DFT results

[PET-OMat-S (machine-learned potential)] In5Cu2Ag (Cm): average volume per atom = 21.5 Å3/atom
[rVV10] C10H12N2 (P2_1/c), 2 GPa: average volume per atom = 7.7 Å3/atom; vs experiment: C10H12N2 (P21/c) at ambient pressure: volume = 9.28 Å³/atom (298 K, diffraction)
[PET-OMat-S (machine-learned potential)] Mn3CuSr2P4 (P-4m2): average volume per atom = 17.8 Å3/atom
[PET-MAD-S 1.6 (machine-learned potential)] AlAg2NaBr6 (Fm-3m): average volume per atom = 28.0 Å3/atom
[DFT (PBEsol)] IrY3 (Cmcm), 2 GPa: average volume per atom = 25.1 Å3/atom
[PET-OMat-S (machine-learned potential)] FeCo6Pt7 (C2/m), +3% biaxial strain in the (001) plane: average volume per atom = 14.0 Å3/atom
[DFT (PBEsol)] In6IrO12 (R-3), under uniaxial strain of -0.5% in the [0001] direction: average volume per atom = 12.3 Å3/atom
[DFT (PBEsol)] Ga3As2Sb (P31m): average volume per atom = 24.6 Å3/atom
[MACE-MPA-0 (machine-learned potential)] Ag4Co3IrTe8 (R-3m), -2% biaxial strain in the (0001) plane: average volume per atom = 24.8 Å3/atom
[DFT (PBEsol)] AuCaP (I-4m2): average volume per atom = 20.8 Å3/atom; vs experiment: AuCaP (P63/mmc): volume = 20.47 Å³/atom (diffraction)
[r²SCAN+D3(BJ)] Kr (Fm-3m), +1% isotropic strain within the (111) plane: average volume per atom = 47.0 Å3/atom
[r²SCAN+rVV10] Sn3PtS6Se2 (C2/m): average volume per atom = 22.7 Å3/atom
[vdW-DF-cx] SnCa3Se4 (P4/mmm): average volume per atom = 26.3 Å3/atom
[hybrid DFT (HSE06)] CdAg2SiS2Se2 (C2), -1.6% isotropic strain within the (001) plane: average volume per atom = 23.7 Å3/atom
[MACE-MPA-0 (machine-learned potential)] NbMnRuGa (F-43m), -4.5% biaxial strain in the (001) plane: average volume per atom = 14.2 Å3/atom
[DFT (PBEsol)] AuScSe2 (R-3m): average volume per atom = 20.9 Å3/atom
[hybrid DFT (HSE06)] Na2BaGeSSe3 (Cmm2): average volume per atom = 27.3 Å3/atom
[DFT (r2SCAN)] SiC (P3m1): average volume per atom = 10.3 Å3/atom; vs experiment: SiC (R3m): volume = 10.35 Å³/atom (diffraction)
[HSE06+D3] C5H6N2O4 (P-1), at 3 GPa: average volume per atom = 8.3 Å3/atom; vs experiment: C5H6N2O4 (P-1) at ambient pressure: volume = 9.88 Å³/atom (293 K, diffraction)
[BEEF-vdW] ZrBi2Ag2O4Se2 (I4/mmm), +1.5% isotropic strain within the (001) plane: average volume per atom = 17.7 Å3/atom
[DFT (PBEsol)] Ir2FeIn (Fm-3m): average volume per atom = 14.9 Å3/atom
[WC] Ga2BaB2S7 (R32): average volume per atom = 28.0 Å3/atom
[rev-vdW-DF2] ScIn2BiTe6 (Cm): average volume per atom = 32.1 Å3/atom
[DFT (PBEsol)] ScInNa2Se4 (I-4): average volume per atom = 29.6 Å3/atom